Computed values

Calculations on intermetallic BaCu₃Ga₄ [P4/mmm, #123] with PET-OMat-S (machine-learned potential) yield a volume per atom of 19.3 A^3/atom. In experiments on unstrained RbAuSe (Cmcm), the volume is 31.76 Å³/atom (diffraction). Calculations on RbAuSe [Cmcm] (+0.8% biaxial strain in the (100) plane) with PW91 yield a volume per atom of 34.1 A^3/atom. Calculations on magnesium tin oxide (MgSnO₂) [P4mm, #99] (at 4 GPa) with PBEsol+D3 yield a volume per atom of 14.9 A^3/atom. Measurements on Mg2GeO4 (Fd-3m) find a volume of 10.01 Å³/atom (diffraction). With PET-MAD-S 1.6+D3(BJ) (machine-learned potential), we obtain for spinel Mg₂GeO₄ a volume per atom of 9.9 A^3/atom. Calculations on intermetallic PtPdAu₂ [P2/m, #10] (+1% uniaxial strain along [001]) with EAM (force field) yield a volume per atom of 15.9 A^3/atom. As measured, NaScO2 (R-3m) at ambient pressure has a volume of 11.77 Å³/atom (diffraction). With PBEsol, we obtain for sodium scandium oxide (NaScO₂) [I4₁/amd, #141] (at 1.5 GPa) a volume per atom of 11.1 A^3/atom. With rev-vdW-DF2, we obtain for gallium scandium nitride (GaScN₂) [P4/mmm, #123] a volume per atom of 10.7 A^3/atom. Experiment gives unstrained GaAs (F-43m) a volume of 22.59 Å³/atom (diffraction). Calculations on zinc-blende GaAs [F4̄3m, #216] (+1.5% uniaxial strain along [110]) with MACE-MPA-0 (machine-learned potential) yield a volume per atom of 23.8 A^3/atom. In experiments on unstrained Sb2SeTe2 (R-3m), the volume is 30.32 Å³/atom (302 K, diffraction). Calculations on tetradymite-type Sb2SeTe2 [R-3m] (-1.5% uniaxial strain along [11-20]) with PBE+D3(BJ) yield a volume per atom of 29.5 A^3/atom. With PBEsol, we obtain for hafnium titanium nitride (Hf₅TiN₆) [P2/m, #10] a volume per atom of 11.0 A^3/atom. With PBEsol, we obtain for Ba3Y2O5F2 [I4/mmm] a volume per atom of 17.8 A^3/atom. Calculations on ZrMo2Nb2N5 [Imm2] with PBE yield a volume per atom of 10.9 A^3/atom. Calculations on Be₄Se₃S [P4̄3m, #215] (-3% biaxial strain in the (111) plane) with GFN1-xTB (tight binding) yield a volume per atom of 15.5 A^3/atom. As measured, BaNCSCl (P21/m) has a volume of 23.32 Å³/atom (diffraction). Calculations on BaNCSCl [P2₁/m, #11] with PBE yield a volume per atom of 24.3 A^3/atom. With PBE, we obtain for scandium barium niobium oxide (ScBa₂NbO₆) [P4/mmm, #123] (+1.6% biaxial strain in the (001) plane) a volume per atom of 14.6 A^3/atom. Calculations on scandium indium aluminum nitride (ScInAl₄N₆) [Cm, #8] (+1.5% biaxial strain in the (010) plane) with PET-MAD-S 1.6 (machine-learned potential) yield a volume per atom of 12.0 A^3/atom. In the lab, HgTe (F-43m) shows a volume of 33.85 Å³/atom (diffraction). With r2SCAN, we obtain for rock-salt HgTe [Fm3̄m, #225] a volume per atom of 28.3 A^3/atom. With SevenNet-0 (machine-learned potential), we obtain for Ir2PtNiGe4 [Pm] a volume per atom of 15.7 A^3/atom. With PBE, we obtain for SiGe [P6₃/mmc, #194] a volume per atom of 18.4 A^3/atom. Experimentally, Bi (R-3m) has a volume of 35.38 Å³/atom (diffraction). With BLYP, we obtain for simple cubic Bi a volume per atom of 38.0 A^3/atom. With SevenNet-l3i5+D3(BJ) (machine-learned potential), we obtain for Ag₂CdGeSe₄ [I4̄2m, #121] a volume per atom of 26.2 A^3/atom. With SevenNet-0 (machine-learned potential), we obtain for intermetallic LaPd [Cmcm, #63] a volume per atom of 26.0 A^3/atom. In experiments on K2CdSe2O6 (R-3m), the volume is 16.14 Å³/atom (298 K, diffraction). Calculations on K2CdSe2O6 [R-3m] with LDA yield a volume per atom of 15.3 A^3/atom. Calculations on platinum zinc antimonide (Pt₃Zn₃Sb₂) [Pmm2, #25] (at 2 GPa) with PET-OMAD-S (machine-learned potential) yield a volume per atom of 16.6 A^3/atom. With PBE, we obtain for intermetallic BaK₃ [Fm3̄m, #225] (remark: doubtful) a volume per atom of 70.1 A^3/atom. With PW91, we obtain for Ta2SiGe [Pmmm] a volume per atom of 16.6 A^3/atom. Calculations on Mn6GaSn [P-6m2] (spins alternating (0001) planes) with PBEsol yield a volume per atom of 12.6 A^3/atom. Calculations on SnGe₇Si₄ [P3m1, #156] (+1% biaxial strain in the (0001) plane) with LDA yield a volume per atom of 22.2 A^3/atom. Calculations on GdAuSb2 [P4/nmm] with MACE-MPA-0 (machine-learned potential) yield a volume per atom of 24.8 A^3/atom. With PET-OMAD-S (machine-learned potential), we obtain for Ga₇N₄P₃ [R3m, #160] (+3% uniaxial strain along [0001]) a volume per atom of 15.0 A^3/atom. Calculations on bismuth vanadium sulfide (BiVS₄) [P6̄m2, #187] with LDA (remark: doubtful) yield a volume per atom of 18.9 A^3/atom. With BLYP, we obtain for Cu₂SSe [P3m1, #156] (-2.25% biaxial strain in the (0001) plane) a volume per atom of 19.5 A^3/atom.